Calculated properties

Q: What does EAM (force field) give for the (110) facet of Fe-Pt-Pd compound Fe2PtPd (Pmmm) (slab thickness = 4.3 Å)?
A: The surface energy σ is 2.02 J m⁻².

Task: estimate the DFT-PBE result for CdI2-type hafnium diselenide.
Answer: theoretical band-gap energy 0.22 eV
Experimentally, it has a band gap of 1.1 eV.

Task: estimate the PBE+D3(BJ) result for an ultrathin sheet of claudetite I (arsenic(III) oxide) (N = 2 layers).
Answer: theoretical Eg (direct) 4.109 eV
When bulk As2O3 (monoclinic, P21/c) is measured, the band gap is 4.0 eV.

Q: What does DFT (r2SCAN) give for a sheet of Mn2NiPtCl8 (remark: not the ground state)?
A: The ionization energy is 6.32 eV.

Task: estimate the vdW-DF result for an Al-on-Mo substitution (Al_Mo) (site 4 of 4) in Mo2S2SeTe (P3m1) (1 out of 12).
Answer: theoretical electronic gap between occupied and empty levels 0.000 eV

Task: estimate the DFT-PBEsol result for the (001) facet of galena (lead(II) sulfide) (slab thickness = 9.0 Å).
Answer: EA 3.67 eV
In the lab, PbS (Fm-3m) shows an electron affinity of 4.6 eV (300 K).

Task: estimate the r²SCAN+rVV10 result for a neutral Sn-on-Ge antisite (Sn_Ge) in SnSiGe2 (P-4m2) (32-atom supercell, referenced to the pure elements).
Answer: E_form 0.30 eV

Task: estimate the WC result for a neutral Si vacancy (site 2 of 2) in VWSi2C4 (P3m1) (32-atom cell, from the pure elements) (remark: doubtful: it includes the strain energy of another functional's geometry).
Answer: E_form 4.26 eV

Q: What does DFT (LDA) give for an ultrathin sheet of Ge2SSe (Pm) (N = 2 layers) (remark: doubtful)?
A: The EA is 3.88 eV.

Q: What does DFT (r2SCAN) give for In2Ga2PSb2As (P1) (remark: doubtful: it includes the strain energy of another functional's geometry)?
A: The enthalpy of mixing ΔH_mix from the C2 end members In2Ga2PAs3 and In2Ga2PSb3 is 4.761 meV/atom.

Q: What does DFT (r2SCAN) give for Ge2SbAsTe5 (P3m1) (remark: doubtful: it includes the strain energy of another functional's geometry)?
A: The enthalpy of formation is -0.03 eV atom⁻¹.

Q: What does HSE06+D3(BJ) give for the Cd2SSe(11-20) surface (P3m1) (slab thickness = 8.6 Å)?
A: The ionization energy is 6.59 eV.